CaCrO₂ (space group P4/mmm, #123) by DFT-PBE → net magnetic moment 0.00 μB per atom
InGaS₃ (space group R32, #155), biaxial ε∥ = +0.8%, (0001) plane by DFT-PBEsol → volume 20.1 Å³ per atom
La3YO4Cl4 (space group I4mm) by DFT-PBE → formation energy -3.16 eV per atom
ordered Ta₀.₅Nb₀.₅C (space group P-3m1, #164) by SevenNet-0 (machine-learned potential) (remark: without LO-TO splitting) → highest zone-center phonon frequency 632 cm⁻¹
antimony(V) oxide (Sb₂O₅) (space group P2₁/c, #14), pressure: 10 GPa by r2SCAN+rVV10 → volume 10.7 Å³ per atom [expt.: Sb2O5 (C2/c) at ambient pressure: volume = 11.37 Å³/atom (diffraction)]
Ga6NP3Sb2 (space group P3m1) by SCAN (remark: doubtful) → density of states within about 0.4 eV of the Fermi level 0.068 states/eV per atom
SnSi₂Ge₃ (space group P3m1, #156), uniaxial strain ∥ [0001]: +0.5% by GFN1-xTB (tight binding) → energy relative to the unstrained cell 0.208 meV/atom, uniaxial stress, positive in tension 0.540 GPa
Sc₂Ni₂SnS (space group R3m, #160) by DFT-PBEsol → volume 16.8 Å³ per atom
Cd₄TeSSe₂ (space group P3m1, #156), biaxial ε∥ = +3%, (0001) plane by DFT-PBEsol → volume 29.4 Å³ per atom
B1 yttrium phosphide by DFT-r2SCAN → volume 22.9 Å³ per atom [expt.: volume = 22.57 Å³/atom (diffraction)]
molybdenum ditelluride (MoTe₂), free-standing 2D crystal by DFT (LDA) → theoretical smallest direct gap 1.236 eV
CoCu (space group Cmmm, #65) by MACE-MPA-0 (machine-learned potential) → lowest optical phonon at the zone centre (negative if imaginary) -72.27 cm⁻¹
Ti₅V₂C₂N₅ (space group R3m, #160) by DFT-r2SCAN → volume 9.4 Å³ per atom
MnCoPt₃Ni₃ (space group Pmm2, #25) by DFT-PBE → density of states within about 0.2 eV of the Fermi level 1.088 states/eV per atom, spin polarisation near the Fermi level -55.00 %, largest spin moment on one atom 3.624 μB
Ni2SiO4 (space group Fd-3m), spins ferromagnetic by DFT-PBEsol (remark: doubtful: it includes the strain energy of another functional's geometry) → formation energy -1.50 eV per atom [expt.: Ni2SiO4 (spinel, Fd-3m): formation enthalpy = -328 kcal/mol (298 K)]
Zr₅TiN₆ (space group P-3m1, #164) by SevenNet-l3i5 (machine-learned potential) → lowest optical phonon at the zone centre (negative if imaginary) 84.17 cm⁻¹
Tl2ClI (space group Amm2), -1.5% uniaxial strain along [100] by MACE-MPA-0 (machine-learned potential) → lowest optical phonon at the zone centre (negative if imaginary) -34.24 cm⁻¹
rock-salt CaS (space group Fm-3m), +2.4% biaxial strain in the (111) plane by DFT-PBE → static dielectric constant 13.2 [expt.: unstrained CaS (Fm-3m): static permittivity = 9.3]
Fe6GeAs (space group R-3m), on the lattice of Ru6GeAs by DFT-PBEsol → theoretical band gap 0.00 eV
AgMnW₂O₈ (space group C2/c, #15) by PBE+U → volume 12.5 Å³ per atom
Zr₂CN (space group P4/mmm, #123) by DFT-PBEsol → lowest optical phonon at the zone centre (negative if imaginary) 215.2 cm⁻¹
rock salt tantalum carbide, uniaxial strain ∥ [111]: -1% by rev-vdW-DF2 → volume 11.1 Å³ per atom [expt.: unstrained TaC (Fm-3m): volume = 11.04 Å³/atom (diffraction)]
InScN2 (space group P3m1) by DFT (LDA) → bulk modulus 148 GPa
Y₃Sc₃FeSb₂ (space group Amm2, #38), uniaxial strain ∥ [010]: -1% by DFT-r2SCAN → density of states within about 0.2 eV of the Fermi level 0.906 states/eV per atom, energy relative to the unstrained cell 0.614 meV/atom, uniaxial stress, positive in tension -0.822 GPa